Calculated properties

DFT-HSE06 run on BaLaFeTaO6 (space group I-4), -1.6% uniaxial strain along [100] finished: magnetic moment = 0.40 μB/atom
DFT-HSE06 run on RbMnVF6 (space group P312) finished: magnetic moment = 0.78 μB/atom
vdW-DF2 run on In2CoAu3Sn3 (space group P3m1), on the lattice of In2AgAu3Sn3 finished: magnetic moment = 0.19 μB/atom
optPBE-vdW run on tetragonal AlCoRu2 (space group P4/mmm, #123) finished: magnetic moment = 0.43 μB/atom
DFT-PBEsol run on monoclinic Ni2Ru2CoRh (space group Cm, #8) finished: magnetic moment = 0.33 μB/atom
r2SCAN+SOC run on tetragonal Pd3Pt4Fe (space group I4/mmm, #139) finished: magnetic moment = 0.73 μB/atom
SCAN run on Ni3Co4Al (space group P4/mmm) finished: magnetic moment = 1.07 μB/atom
optPBE-vdW run on monoclinic CuNi3Co4 (space group P2/m, #10) finished: magnetic moment = 1.02 μB/atom
DFT (LDA) run on rhombohedral AlIn2TiO6 (space group R3, #146), +2% biaxial strain in the (0001) plane, other dimensions held finished: magnetic moment = 0.08 μB/atom
TASK run on rhombohedral W2NiLa2Sr2O12 (space group R-3m, #166), at 20 GPa finished: magnetic moment = 0.11 μB/atom [experimental value: W2NiLa2Sr2O12 (R-3) at ambient pressure: saturation moment per atom 0.1016 μB (powder, 2 K, SQUID saturation magnetization)]
optB88-vdW run on cubic MoO2 (space group Pa-3, #205), +3.6% shear strain between [001] and [110] finished: magnetic moment = 0.59 μB/atom
DFT-PBEsol run on tetragonal Zn4FeHf5 (space group P4/mmm, #123) finished: magnetic moment = 0.05 μB/atom
OFR2 run on Ni5Si (space group Cmmm) finished: magnetic moment = 0.20 μB/atom
DFT-r2SCAN run on cubic TiKCs2F6 (space group Fm-3m, #225), -2.25% biaxial strain in the (111) plane, other dimensions held finished: magnetic moment = 0.10 μB/atom
DFT-r2SCAN run on monoclinic Al6NiIr3Co2 (space group Pm, #6), on the lattice of Co2Cu3NiAl6 finished: magnetic moment = 0.12 μB/atom
OFR2 run on HfFeBC (space group P4/nmm), +3% biaxial strain in the (001) plane (remark: not the ground state) finished: magnetic moment = 0.30 μB/atom